Within DFT-HSE06, a (110)-oriented surface of W3Mo2Ni (Amm2) (7.8 Å thick film) is found to have a computed bandgap energy of 0.00 eV.

MnFe3Co (Imm2) was studied in HISS, where its computed bandgap energy equals 0.00 eV.

Within HISS, a (100)-oriented surface of Au2Ag (Pnma) (5.8 Å thick film) is found to have a computed bandgap energy of 0.00 eV.

Within DFT-HSE06, NbVO5 (P-1) is found to have a computed bandgap energy of 3.04 eV.

Within DFT-HSE06, RhZnSn (F-43m) is found to have a computed bandgap energy of 0.00 eV.

The (001) surface of LaO (I-43m) (11.1 Å film) was studied in HSEsol, where its computed bandgap energy equals 0.00 eV. Experiment gives bulk LaO (NaCl type, Fm-3m) a band gap of 0 eV (metallic, no gap).

Within DFT-HSE06, ScNi2Pt2Zn (Imm2) is found to have a computed bandgap energy of 0.00 eV.

Within rev-vdW-DF2, ZrIrGe (Pnma) is found to have a computed bandgap energy of 0.00 eV. When it is measured, the band gap is 0 eV (a metal, no gap).